ThSi2-type BaGe2 (I41/amd), compare: structure | DFT (PBE) | PBE-optimized volume: 28.72 Å³ per atom | PBE formation energy: -0.522 eV atom⁻¹; vs measured: volume 27.76 Å³/atom (diffraction)
CsH$_{4}$IF$_{4}$ (No. 119) | DFT (PBE) | net magnetic moment μ: 0.0 μB/atom
nickel iron fluoride NiFeF$_{6}$ (No. 2) | r2SCAN+U | volume per atom: 12 Å³ per atom
lithium titanium chloride LiTiCl$_{3}$ (No. 22) | r2SCAN+U+rVV10 | largest site-resolved magnetic moment: 1.54 μ_B | saturation magnetic polarisation J$_{s}$: 0.00 T | ferromagnetic stabilization energy relative to the lowest competing magnetic order: -26.3 meV per magnetic atom
calcium europium tungsten oxide Ca$_{2}$EuWO$_{6}$ (No. 146) | r2SCAN meta-GGA | net magnetic moment μ: 0.7 μB/atom
barium bismuth oxide Ba$_{3}$Bi$_{2}$O$_{6}$ (No. 148) | DFT (PBE) | enthalpy of formation: -2.0 eV atom⁻¹
Re2MnNiSi2 (Cmcm), no spin | r2SCAN meta-GGA | G: 158 GPa | Young's modulus (Y): 404 GPa
beryllium boride BeB (No. 221), no spin | DFT (PBE) | volume per atom: 7 Å³ per atom
iron technetium silicide Fe$_{2}$TcSi (No. 139) | DFT (PBE) | ρ$_{calc}$: 8.23 g cm⁻³ | ΔE vs. competing phases: 175 meV atom⁻¹ | cohesive energy (E$_{coh}$): 5.45 eV atom⁻¹ | DOS at E$_{F}$: 1.09 per eV per atom
protactinium cobalt arsenide PaCoAs$_{2}$ (No. 129) | r2SCAN meta-GGA | ρ$_{calc}$: 10.11 g cm⁻³ | ΔE vs. competing phases: 18 meV atom⁻¹ | cohesive energy (E$_{coh}$): 5.03 eV atom⁻¹ | DOS at E$_{F}$: 0.37 per eV per atom
Fe3TiO6 (R3) | r2SCAN+rVV10 | net magnetic moment μ: 0.4 μB/atom
strontium thorium titanium oxide SrThTi$_{2}$O$_{6}$ (No. 26) | r2SCAN+U | calculated direct band gap: 1.21 eV
sodium indium oxide Na$_{3}$InO$_{3}$ (No. 2) | DFT (PBE) | volume per atom: 15 Å³ per atom
Sc-Ni-Bi compound Sc$_{5}$NiBi$_{3}$ (No. 193) | r2SCAN meta-GGA | volume per atom: 22 Å³ per atom
vanadium rhenium bromide VReBr$_{6}$ (No. 58) | r2SCAN+U+rVV10 | ρ$_{calc}$: 5.29 g cm⁻³ | ΔE vs. competing phases: 14 meV atom⁻¹
MgMn3As2 (P-4m2) | r2SCAN meta-GGA | largest site-resolved magnetic moment: 3.99 μ_B | saturation magnetic polarisation J$_{s}$: 0.00 T | Fermi-level spin polarization magnitude: 0.0 % | ferromagnetic stabilization energy relative to the lowest competing magnetic order: -72 meV per magnetic atom